When GaGeTe3 [P-31m] is calculated with vdW-DF2 (remark: doubtful: it includes the strain energy of another functional's geometry), the energy of formation is 0.0 eV/atom.

We ran DFT-PBEsol on trigonal Zn2CdO3 [P3m1] (ε_biax = +0.75% in the (10-10) plane) and found that its energy relative to the unstrained cell is 0.553 meV/atom and its mean in-plane stress, positive in tension is 1.201 GPa.

When tetragonal CoNi6Si7 [P4/mmm] (ε_biax = -1% in the (100) plane) is calculated with DFT-HSE06, the volume is 11 Å³/atom.

When tetragonal Cd4AuPt3 [P4/mmm] is calculated with PET-OMAD-S (machine-learned potential), the lowest optical phonon at the zone centre (negative if imaginary) is 37.72 cm⁻¹.

We ran PET-MAD-S 1.6 (machine-learned potential) on trigonal Zn2Mg4STe5 [P3m1] (remark: without LO-TO splitting) and found that its top optical phonon is 282 cm-1.

We ran DFT (LDA) on tetragonal Cu4Ti3Co [P4mm] (+5.4% shear deformation between [110] and [001]) and found that its density of states within about 0.2 eV of the Fermi level is 1.053 states/eV per atom.

We ran DFT-r2SCAN on triclinic RhCoW2 [P1] (ordering with P1 symmetry, 67% of pairs unlike) and found that its volume is 14 Å³/atom.

We ran rVV10 on triclinic C4H24Cl2N8NiO8Se4 [P-1] and found that its shear modulus (Hill average) is 9.52 GPa, its Young's modulus (Hill average) is 24.56 GPa, its largest spin moment on one atom is 1.489 μB and its Poisson's ratio (Hill average) is 0.290.

We ran DFT (LDA) on Heusler Co2MnSi [Fm-3m] (ε_biax = -2% in the (111) plane) and found that its volume is 10 Å³/atom. Measurements on unstrained Co2MnSi (Fm-3m) find a volume of 11.09 Å³/atom (diffraction).

When CoAg2Cu2 [I4/mmm] (+1% biaxial strain in the (001) plane) is calculated with DFT (LDA), the net moment is 0.3 μB/atom.

We ran SCAN on Al4CO4 [Cmc21] (+1% uniaxial strain along [100]) and found that its volume is 12 Å³/atom. Experimentally, unstrained Al4CO4 (Cmc21) has a volume of 12.46 Å³/atom (diffraction).

We ran SG4 on LiTaRuSi [F-43m] and found that its lowest optical phonon at the zone centre (negative if imaginary) is 215.2 cm⁻¹, its mean electronic relative permittivity is 20.92, its long-wavelength refractive index (mean over directions) is 4.574 and its birefringence (extraordinary less ordinary index) is 0.000.